WSnSe4 [P3m1] / DFT (LDA) / density of electronic states g(E) within roughly 0.2 eV on either side of the Fermi level: 0.291 states/eV per atom
chalcopyrite copper gallium sulfide / PET-MAD-S 1.6 (machine-learned potential) / volume per atom: 18.6 A^3/atom; vs expt.: volume 18.72 Å³/atom (diffraction)
Ag2TeO3 [C2/m] / DFT-PBEsol / mean first-shell distance at the Ag site: 2.514 Å
Sn3GeO8 [Pmmm], +1.5% shear strain between [001] and [010] / rigid-ion Morse (force field) / E(ε) − E(0): 0.553 meV atom⁻¹ / shear stress σs: 1.024 GPa
platinum dioxide, two-dimensional crystal, in-plane εxx = εyy = -1.6% / PW91 (remark: without LO-TO splitting) / ω_max(Γ): 582 cm^-1
tetragonal germanium dioxide [#141] / PET-OMAD-S+D3(BJ) (machine-learned potential) / volume per atom: 10.4 A^3/atom; vs expt.: GeO2 (P42/mnm): volume 9.22 Å³/atom (diffraction)
monoclinic LiFeF4 [#14] / PBE+U / lattice parameter a: 5.701 Å / lattice parameter b: 4.765 Å / unit-cell parameter c: 10.19 Å / β (conventional cell): 95.80 deg
orthorhombic PdSeS [#29], biaxially strained by +1.5% in the (001) plane / rVV10 / volume per atom: 21.8 A^3/atom
tetragonal Co2OS [#115], FM ordering / PBE+D2 (remark: doubtful: it includes the strain energy of another functional's geometry) / formation energy from the elements: -0.45 eV per atom
tetragonal CdZnTe2 [#115] / DFT (LDA) / volume per atom: 29.5 A^3/atom
hexagonal lanthanum oxide [#164], biaxially strained by -1.5% in the (11-20) plane / DFT-PBE / volume per atom: 16.6 A^3/atom; vs expt.: unstrained La2O3 (Ia-3): volume 18.62 Å³/atom (diffraction)
tetragonal scandium chromite [#99], at 3 GPa / DFT-PBE / largest local spin magnetic moment μ_spin: 2.856 μ_B; vs expt.: ScCrO3 (Pnma) at ambient pressure: ordered moment 2.7 μB (for Cr, 1.5 K, neutron powder diffraction)
Si3GeSn2 [Imm2], +1.5% biaxial strain in the (001) plane / DFT-HSE06 (remark: doubtful: the step to a band edge, which was taken from another method's bands, may not hold here) / calculated bandgap energy: 0.73 eV
hexagonal WPI [#187] / r2SCAN+rVV10 / density of electronic states g(E) within roughly 0.2 eV on either side of the Fermi level: 0.552 states/eV per atom
trigonal YSc3Al2N6 [#164] / DFT-r2SCAN / configurational energy relative to the ordered P3m1 structure containing 17% unlike pairs: 3.099 meV atom⁻¹
tetragonal SrCaHfTiO6 [#82] / DFT-PBEsol / D_calc: 6.108 g/cm^3 / nearest-neighbor distance averaged over all atoms: 2.076 Å / lattice parameter a: 5.525 Å / unit-cell parameter c: 8.016 Å / average Ti-site bond length (6 nearest neighbors): 1.957 Å
FePtNi2 [Pmma], +2.4% uniaxial strain along [100] / EAM (force field) / E(ε) − E(0): 2.353 meV atom⁻¹ / uniaxial stress σ (positive in tension): 2.398 GPa
hexagonal ZrMoTe4 [#187], biaxially strained by +1.5% in the (0001) plane / DFT (LDA) / calculated bandgap energy: 0.00 eV
tetragonal LiPd2Sn2 [#129] / SevenNet-0 (machine-learned potential) / volume per atom: 22.0 A^3/atom
ZnAl2ZrN4 [Pm] / HSE06@PBE / calculated bandgap energy: 3.74 eV
Zn4Se3Te [P3m1] / DFT (LDA) / frequency of the lowest Γ-point optical mode (negative values denote imaginary frequencies): 36.00 cm^-1
orthorhombic GeBi2S2Te2 [#44] / DFT-PBEsol / volume per atom: 28.9 A^3/atom
SrMg2Bi2 [P-3m1], +1.2% uniaxial strain along [11-20] / DFT-PBEsol / average strain perpendicular to the loading direction: -0.310 %
cubic Co3NiFe4 [#229], ε_[001] = -4.5%, uniaxial / DFT-PBE / volume per atom: 11.4 A^3/atom